Calculated properties

| Crystal | Space group | Method | Volume [Å³/atom] | experiment |
|---|---|---|---|---|
| LaTiGe2 | Cmcm | PET-OMat-S (machine-learned potential) | 21.9 | - |
| baddeleyite titanium(IV) oxide | - | PBEsol | 9.5 | volume = 8.68 Å³/atom (diffraction) |
| BaSrTi2O6 | R3m | PET-OMat-S (machine-learned potential) | 13.0 | - |
| ordered Zr0.25Hf0.75O2 | Cmmm | r²SCAN | 12.6 | - |